Calculated properties

Formula; Space group; System; observed; Functional; Remark; Result
Bi3 Ge1 Sb1 Te7; No. 156; -; -; DFT (LDA); doubtful: it includes the strain energy of another functional's geometry; formation energy -0.13 eV/atom
Al1 B4 Ga1 N6; No. 6; (001) biaxial strain, ε = -2%; -; HSE06@PBE; -; calculated energy gap 3.86 eV
N2 Nb1 V1; No. 25; [100] axis strained by -1.5%, remaining dimensions unchanged; -; DFT-PBE; -; density of states within about 0.4 eV of the Fermi energy 0.179 states/eV per atom
TiPt3SSe7; Pm; +0.8% uniaxial strain along [010]; -; r2SCAN+D3(BJ); -; "longest Ti–neighbour distance in the first coordination sphere 2.725 Å; mean transverse normal strain -0.327 %"
C1 Hf4 N3; No. 65; (001) biaxial strain, ε = +1%; -; PET-MAD-S 1.6 (machine-learned potential); -; atomic volume 12.0 Å3/atom
As2 Ga2 In2 P1 Sb1; No. 5; -; -; PET-OMAD-S (machine-learned potential); -; atomic volume 25.9 Å3/atom
Si5 Sn3; No. 15; -; -; GFN1-xTB (tight binding); -; softest optical mode frequency at q = 0 (negative if unstable) 36.77 cm⁻¹
Au1 Co1 Cu2 Sn4; No. 10; (001) biaxial strain, ε = -1%; -; DFT (LDA); -; calculated energy gap 0.00 eV
2H-ScCuO2; No. 194; (0001) biaxial strain, ε = +1.6%; -; DFT-PBE; -; "E_strained − E_unstrained 4.058 meV atom⁻¹; avg. in-plane stress (+ = tension) 3.279 GPa"
α-quartz SiO2; -; -; band gap 9.0 eV (quartz, approximate); PBEsol+D3(BJ); -; calculated energy gap 5.74 eV
VWN2; Pmm2; at 10 GPa; -; DFT-r2SCAN; -; calculated energy gap 0.00 eV
Ag1 Al2 Cu1; No. 25; -; -; PBE+D4; -; atomic volume 14.7 Å3/atom
Mg2 N2 Ni3 Pd3; No. 99; -; -; MACE-MPA-0 (machine-learned potential); "doubtful: it relaxed to a cell whose proportions differ from the given one's by over 8%; without LO-TO splitting"; highest-frequency Γ mode without LO–TO splitting 597 cm⁻¹
C2 O6 Sn1; No. 21; -; -; MACE-MPA-0 (machine-learned potential); doubtful: it relaxed to a cell whose proportions differ from the given one's by over 8%; softest optical mode frequency at q = 0 (negative if unstable) -137.3 cm⁻¹
Nb1 Se4 V1; No. 187; +1.6% (0001) biaxial strain, out-of-plane dimension fixed; -; vdW-DF-cx; -; "density of states within about 0.2 eV of the Fermi energy 0.594 states/eV per atom; spin polarization near the Fermi level -10.09 %; largest local spin magnetic moment μ_spin 0.921 μB"
Cd3 Ta1; No. 221; (001) biaxial strain, ε = -1%; -; DFT-r2SCAN; -; "density of states within about 0.2 eV of the Fermi energy 0.349 states/eV per atom; average Fermi velocity 5.568 10⁵ m/s; E_strained − E_unstrained 2.235 meV atom⁻¹; avg. in-plane stress (+ = tension) -1.733 GPa"
YAl3O6; C2/m; -2.4% biaxial strain in the (001) plane; -; DFT-r2SCAN; -; avg. in-plane stress (+ = tension) -9.149 GPa
Ge3 Si5; No. 8; (100) biaxial strain, ε = +1.5%; -; GFN1-xTB (tight binding); -; atomic volume 24.2 Å3/atom
ZrNi3GeSi3; Pm; on the lattice of TiNi3GeSi3; -; DFT-PBEsol; -; density of states within about 0.2 eV of the Fermi energy 0.540 states/eV per atom
VHf2TaO8; Cmm2; -; -; LAK; -; net magnetic moment μ 0.17 μ_B/atom
Ag1 Cl6 K4 Na1; No. 65; [010]–[001] shear strain: +2.25%; -; MACE-MPA-0+D3(BJ) (machine-learned potential); -; "E_strained − E_unstrained 0.276 meV atom⁻¹; shearing stress (τ) 0.143 GPa"
Cd1 F1 H1 O1; No. 186; -; -; DFT-PBE; -; "D_calc 4.759 g/cc; average nearest-neighbor distance 1.652 Å; a 3.574 Å; ⟨dNN⟩ (F site, 6-fold coordination) 2.496 Å"
anatase-type SnO2; No. 141; -; SnO2 (P42/mnm): band gap 3.6 eV (300 K, optical); DFT-HSE06; -; calculated energy gap 2.87 eV
anti-K2NiF4-type Ca4As2O; -; +2% uniaxial deformation along [001]; -; DFT-PBE; -; mh* (harmonic average over directions) 0.317 m0